| Compound | Space group | Case | Theory | Result | measured |
|---|---|---|---|---|---|
| Tb2Al | Pnma, No. 62 | - | DFT-r2SCAN | r2SCAN logarithmically averaged phonon energy ħω_log 9.7 meV; intrinsic London penetration depth calculated with r²SCAN 103 nm; coherence length ξ of the defect-free superconductor calculated with the r2SCAN functional 186 nm; superconducting gap variation over the Fermi surface (r2SCAN) 50 %; electron–phonon coupling constant times mean square phonon energy in r2SCAN 110 meV² | - |
| Al9Sb7Te3 | Cm | - | DFT-HSE06 | theoretical minimum direct band gap 0.53 eV | - |
| TiTaReOs | F-43m, No. 216 | - | DFT-HSE06 | net magnetization 0.00 μB per atom | - |
| BaPbAl4O8 | Ama2, No. 40 | - | DFT-r2SCAN | bulk modulus 74 GPa | - |
| Pb2ZrTiO6 | R3m, No. 160 | - | DFT-HSE06 | clamped-ion dielectric permittivity ε(∞) 5.64; frequency of the softest optical mode at the Brillouin-zone center 40 cm⁻¹; highest phonon frequency at Γ with the non-analytical term correction 815 cm⁻¹ | PbZr0.5Ti0.5O3 (perovskite, P4mm): electronic permittivity 5.64 (film, spectroscopic ellipsometry) |
| (SF3)(BF4) | P23, No. 195 | - | the Bethe-Salpeter equation for an X-ray absorption spectrum (on r2SCAN's bands) | BSE absorption cross-section at the first S K-edge peak 1.47 Mb | - |
| NaCu3O2 | Ibam, No. 72 | - | DFT-r2SCAN | E_f -0.77 eV per atom | - |
| ScIn5Se3S6 | P63cm, No. 185 | carriers: electrons | DFT-HSE06 | HSE06 minimum same-k energy spacing from the lowest conduction band to the next near the conduction band minimum (up to 5 eV) 0.00 eV; limited electron density-of-states effective mass (HSE06) 1.47 mₑ | - |
| CaLaAl4Si4 | P-3m1 | - | DFT-r2SCAN | cell volume per atom 21.3 Å³ per atom | - |
| Cs6TlGaSb4 | P-1, No. 2 | (101)-oriented surface | DFT-r2SCAN | surface energy σ 0.11 J/m² | - |
| PmMgGe | I4/mmm | - | phonons alone in r2SCAN, at 300 K | r2SCAN electron mean free path at 300 K 6.3 nm | - |
| Mg3Ga2P4 | I-42m, No. 121 | - | DFT-r2SCAN | E_f -0.48 eV per atom | - |
| AgCuRh2O4 | R-3m, No. 166 | - | r2SCAN+U | cell volume per atom 12.2 Å³ per atom | - |
| Sr3TeO6 | P21/c, No. 14 | temperature: 300 | DFT-HSE06 | highest principal lattice thermal conductivity at 300 K from the Peierls–Boltzmann equation with the HSE06 hybrid functional 2.17 W m-1 K-1; average lattice thermal conductivity without isotope scattering at 300 K from the Boltzmann transport equation using HSE06 2.02 W m-1 K-1; 4-phonon scattering normalised by total scattering for heat-transporting modes at 300 K (phonon Boltzmann equation, HSE06 hybrid DFT) 16.7 %; phonon mean-free-path at a normalised accumulated thermal conductivity of 0.5 at 300 K (Peierls–Boltzmann equation, HSE06) 18.6 nm; κ_lat (a axis, 300 K, HSE06 BTE) 1.95 W m-1 K-1; phononic thermal conductivity κph parallel to the crystallographic b axis at 300 K from the BTE at the HSE06 level 1.94 W m-1 K-1 | - |
| FeW6O12 | R3 | - | DFT-r2SCAN | G-modulus 54 GPa; E 142 GPa | - |
| FeCo3Si8 | Pm-3m, No. 221 | - | r2SCAN, from the optical spectrum | Drude plasma energy ħω_p 5.62 eV | - |